Simulation summary

[DFT-HSE06] HfN₂Zn (space group No. 156): calculated band gap = 3.36 eV
[DFT-r2SCAN] O₉Sc₂V₄ (space group No. 165): calculated band gap = 0.50 eV
[DFT-HSE06] Sc3BO6 (space group Cmc21): calculated band gap = 5.62 eV
[DFT-HSE06] ordered PbSe₀.₂₅S₀.₇₅ (space group No. 166): calculated band gap = 0.79 eV
[DFT-HSE06] Ca₂O₄Si (space group No. 227): calculated band gap = 4.02 eV
[DFT-HSE06] 9R-BaMnO₃: calculated band gap = 3.66 eV
[r2SCAN+rVV10] Cd₂CuInSe₄ (space group No. 121): calculated band gap = 0.28 eV [experiment: Cd2CuInSe4 (alloy, F-43m): band gap = 1.05 eV]
[DFT-HSE06] Cu₂KSe₄Ta (space group No. 40): calculated band gap = 2.55 eV
[DFT-r2SCAN] rock salt NdSb (remark: 4f levels left out): calculated band gap = 0.00 eV
[DFT-HSE06] I₂PbY₂ (space group No. 166) (remark: without spin-orbit coupling): calculated band gap = 0.39 eV
[r2SCANh] CaV3O8 (space group P21/m): calculated band gap = 0.63 eV
[DFT-HSE06] double perovskite Ca₂O₆WZn: calculated band gap = 4.70 eV
[DFT-HSE06] AlCNSi (space group No. 156): calculated band gap = 4.43 eV
[DFT-r2SCAN] V20PtSi4C7 (space group Cmm2): calculated band gap = 0.00 eV
[r2SCAN+rVV10] CTe2 (space group I-42d): calculated band gap = 0.00 eV
[DFT-PBEsol] N₃₂TcZr₃₁ (space group No. 221): calculated band gap = 0.00 eV
[DFT-HSE06] ceria (CeO2) (space group Fm-3m): calculated band gap = 3.52 eV [experiment: band gap = 3.2 eV (cubic)]
[DFT-r2SCAN] AlFO₃Sr₂ (space group No. 129): calculated band gap = 4.07 eV
[DFT-HSE06] Bi3InTe6 (space group R3m): calculated band gap = 0.51 eV
[DFT-HSE06] Sn3WO6 (space group R-3): calculated band gap = 1.18 eV
[DFT-r2SCAN] FPd₁₈Si₉ (space group No. 143), ISPIN = 1: calculated band gap = 0.00 eV
[an optimally tuned hybrid] CaO₄Sc₂ (space group No. 62): calculated band gap = 6.04 eV
[DFT-HSE06] Ba₂Ir₃O₈ (space group No. 12): calculated band gap = 1.39 eV
[DFT-HSE06] Ba₃O₇Sn₂ (space group No. 139): calculated band gap = 3.53 eV
[DFT-r2SCAN] Au₂NdSn (space group No. 194) (remark: 4f levels left out): calculated band gap = 0.00 eV
[r2SCANh] La24Ga7TiO48 (space group Cm): calculated band gap = 1.37 eV
[DFT-PBEsol] Mo₃V (space group No. 225): calculated band gap = 0.00 eV
[DFT-HSE06] Be₃₅CoSe₃₆ (space group No. 1): calculated band gap = 2.81 eV
[HSEsol] AsCdP (space group No. 24): calculated band gap = 1.16 eV
[DFT-r2SCAN] CuHf₆N₄ (space group No. 166): calculated band gap = 0.00 eV
[r2SCAN+rVV10] antiperovskite InNSc₃: calculated band gap = 0.00 eV
[DFT-HSE06] B₄Ba₂S₁₃Sr₅ (space group No. 15): calculated band gap = 3.44 eV